DFT (LDA) run on PoSn (110) in F4̄3m, #216, 12.7 Å film finished: electron affinity = 4.6 eV
DFT-PBEsol run on BGa₃N₂P₂ (112̄0) in P3m1, #156, 6.7 Å film finished: electron affinity = 4.1 eV
DFT (LDA) run on CClO₂Pb (110) in C2/m, #12, 8.3 Å film finished: electron affinity = 3.9 eV
DFT-PBEsol run on perovskite GaLuO₃ (100), 5.5 Å film finished: electron affinity = 3.4 eV
DFT-r2SCAN run on Ag₃AuS₂ (silver gold sulfide) in Ibam, #72, (010) surface plane, 6.3 Å film finished: electron affinity = 3.1 eV
DFT-r2SCAN run on HfS₂Se₂Ti in Pm, #6, nanosheet, 2 layers finished: electron affinity = 5.6 eV
SG4 run on LaAgF₄ (lanthanum silver fluoride) in P4/mmm, #123, (101) surface plane, 9.9 Å film finished: electron affinity = 3.2 eV
DFT (LDA) run on Li2HfBr6 in P-31m, sheet, 2 layers finished: electron affinity = 4.2 eV
DFT-r2SCAN run on Hf₂S₂SeTe in Pm, #6, nanosheet, 2 layers (remark: doubtful) finished: electron affinity = 5.2 eV
SCAN+rVV10 run on SrCa₂Te₃ (strontium calcium telluride) in Immm, #71, (010) surface plane, 12.8 Å film finished: electron affinity = 2.7 eV
DFT (LDA) run on bismuth selenoiodide in P2₁/m, #11, nanosheet, 3 layers finished: electron affinity = 5.0 eV; vs experiment: BiSeI (Pnma): electron affinity = 4.1 eV (film, UPS ionisation energy minus the measured optical gap)
DFT (LDA) run on SbSe₂ in C2/m, #12, nanosheet, 2 layers finished: electron affinity = 4.4 eV